Calculated properties

GeSiO4 (space group P-421m), (100) surface, 4.4 Å film; HSE06@PBE; calculated band-gap energy: 5.63 eV
Sn2GeSe6 (space group C2/m), sheet, 1 layer; LDA; E_vac − E_CBM: 5.50 eV
ordered GeAs0.5P0.5 (space group No. 8), two-dimensional (2D) nanosheet, 1 monolayer; PBE0@PBE; calculated band-gap energy: 2.84 eV
In2Ga2SbAsBi2 (space group R3m); PET-OMAD-S (machine-learned potential); bulk elastic modulus: 42 GPa
CsRbFCl (space group P4mm); LDA; enthalpy of formation: -2.43 eV per atom
Si (elemental silicon), (001)-oriented surface, 13.7 Å slab, dangling bonds saturated with H; GGA-PBE; calculated band-gap energy: 1.04 eV [experimental value: bulk Si (Fd-3m): band gap 1.11 eV (300 K)]
ordered Hf0.5Ti0.5Si (100) (space group No. 31), film thickness 5.5 Å; SevenNet-l3i5 (machine-learned potential); specific surface energy: 1.87 J m⁻²
CdPbSeTe (11-20) (space group No. 156), film thickness 6.9 Å; GGA-PBEsol; E_vac − E_CBM: 3.46 eV
InGa4P3As2 (11-20) (space group No. 160), film thickness 8.0 Å; GGA-PBE; ⟨dNN⟩: 2.412 Å; extent of the slab's atomic coordinates along the surface normal: 7.260 Å; minimum interatomic distance: 2.349 Å
PdS2 (palladium disulfide) (space group No. 61), substitutional gold on the palladium site, 1 out of 8; r2SCAN+D3(BJ) (remark: doubtful); density of states N(E) averaged over approximately EF ± 0.4 eV: 0.282 states/eV per atom
Ga2Al2SbAs3 (space group Pm); GGA-PBE; modulus of rigidity (Hill average): 36.80 GPa; isotropic Young's modulus in the Voigt–Reuss–Hill (VRH) scheme: 91.46 GPa; largest normal-mode wavenumber at the simulation cell's Brillouin-zone center: 343.4 1/cm; alloy formation enthalpy from the R3m parent compounds GaAlSb2 and GaAlAs2: 20.47 meV per atom; Poisson's ratio (Voigt–Reuss–Hill average): 0.243; empirically estimated Vickers hardness: 5.556 GPa
ZnHgSSe (space group No. 25), substitutional copper on the mercury site, 1 out of 8; r²SCAN; a-axis lattice constant: 3.993 Å; unit-cell edge length b: 4.059 Å; c: 5.831 Å; average distance from the impurity site to the 4 nearest atoms: 2.365 Å; relative change in mean atomic volume: -2.647 %
PbMg2S3O12 (space group No. 176); LDA; me*: 1.64 m_e
Ni3CuAuAg3Sn4 (space group No. 10); GGA-PBE (remark: doubtful: the cell and its end members may not have kept one structure); alloy formation enthalpy from the P2/m parent compounds Ni3Au2Ag3Sn4 and Ni3Cu2Ag3Sn4: 11.04 meV per atom
LiPt (space group No. 187), neutral lithium monovacancy, 36-atom supercell, Pt-rich conditions; PET-OMAD-S (machine-learned potential); E_f: 0.14 eV
Al2B2AsP2Sb (space group No. 1); GGA-PBEsol; mean shortest distance from P to any other atom: 2.011 Å
MgZn2O3 (space group No. 186), neutral oxygen monovacancy (next to 4 Zn), supercell size: 36 atoms; GGA-PBE; mean outward relaxation of the nearest neighbours around the defect: -0.210 Å; max. displacement of host atoms: 0.279 Å
Al3BP4 (space group No. 215); GGA-PBE; V/N: 18.3 Å³/atom
FeNiB2 (space group Pmn21), (010) surface, 10.1 Å film; SevenNet-l3i5 (machine-learned potential); specific surface energy: 1.94 J m⁻²
Pt10PbSnSi2 (space group No. 47), neutral platinum monovacancy (site 4 of 4), supercell size: 28 atoms; GGA-PBEsol; max. displacement of host atoms: 0.164 Å
auricupride (Cu3Au); GGA-PBE; enthalpy of formation: -0.04 eV per atom [experimental value: formation enthalpy -29 kJ/mol, or -0.074 eV/atom (320 K)]
TiTaC (110) (space group No. 74), film thickness 4.3 Å; GGA-PBE; density of states N(E) averaged over approximately EF ± 0.2 eV: 0.616 states/eV per atom
TiTaGe2Si2 (space group No. 22); LDA (remark: doubtful: it includes the strain energy of another functional's geometry); enthalpy of formation: -0.49 eV per atom
Janus SnSSe, two-dimensional (2D) nanosheet, 1 monolayer; LDA (remark: doubtful); VBM depth below vacuum: 6.44 eV
HfC (hafnium(IV) carbide) (space group No. 139), biaxially strained by +0.5% in the (001) plane; GGA-PBE; density of states N(E) averaged over approximately EF ± 0.4 eV: 0.147 states/eV per atom
TlCl (space group Cmcm), Pb substituting for Tl, under -0.5% of biaxial strain in the (100) plane, 12.5% Pb; GGA-PBEsol; calculated maximum bandgap in the neighbourhood of the Fermi energy: 1.997 eV; calculated E_gap (HOMO-LUMO): 0.000 eV [experimental value: undoped TlCl (CsCl structure, Pm-3m): band gap 3.25 eV (4.2 K, indirect, X6+ to R6-)]
MnNiAs2O6 (space group R3m); rSCAN; magnetization M: 0.50 μ_B/atom
ordered MoS1.5Se0.5 (space group No. 8); rev-vdW-DF2; average layer-to-layer distance: 6.242 Å
2H-gallium(III) antimonide (10-10), film thickness 11.4 Å; r²SCAN; specific surface energy: 0.48 J m⁻²
rhombohedral graphite (carbon), two-dimensional (2D) nanosheet, 3L; HSE03; calculated band-gap energy: 0.00 eV [experimental value: C (graphene, P6/mmm): band gap 0.26 eV (film, epitaxial monolayer on SiC, substrate-induced gap)]
ordered InAs0.5Sb0.5 (space group No. 156); r2SCAN+D3(BJ); V/N: 31.3 Å³/atom
beta-Ge3N4 (space group P63/m), (0001) surface, 7.7 Å film; LDA; VBM depth below vacuum: 6.21 eV